Cd<sub>2</sub>Ag<sub>2</sub>Cs<sub>2</sub>Te<sub>3</sub>Se in C2 by r2SCAN => mean atomic volume 33.2 Å³/atom
Mo<sub>4</sub>W<sub>3</sub>Nb<sub>2</sub> in P-3m1, (0001) biaxial strain, ε = +0.5% by HSE06 => mean atomic volume 16.1 Å³/atom
Ta2Nb2CN in P3m1, -1% biaxial strain in the (11-20) plane by AM05 => mean atomic volume 13.3 Å³/atom
ThAg<sub>2</sub>Na<sub>2</sub>S<sub>4</sub> in C2/m by PBEsol => mean atomic volume 22.1 Å³/atom
ZnCdAt4 in P2221 by r²SCAN+D3(BJ) => mean atomic volume 42.0 Å³/atom
CaGa2SiN4 in I-42m by r2SCAN => mean atomic volume 11.7 Å³/atom
ordered Mg<sub>0.5</sub>Zn<sub>0.5</sub>O in R3m, (10-10) biaxial strain, ε = +3.6% by r2SCAN => mean atomic volume 12.2 Å³/atom
Zn<sub>2</sub>NaRbP<sub>2</sub> in P4mm by PBEsol => mean atomic volume 22.1 Å³/atom
MgTe in R-3m, -1% uniaxial strain along [11-20] by rVV10 => mean atomic volume 33.3 Å³/atom; vs measured: unstrained MgTe (P63mc): volume = 32.42 Å³/atom (diffraction)
CdLiRbO<sub>2</sub> in C2/m by MACE-MPA-0 (machine-learned potential) => mean atomic volume 17.2 Å³/atom
AgLa<sub>3</sub>Mg<sub>2</sub> in P4/mmm by HSE06 => mean atomic volume 30.3 Å³/atom
Bi<sub>2</sub>As<sub>2</sub>STe<sub>5</sub> in R3m by r²SCAN+rVV10 => mean atomic volume 29.9 Å³/atom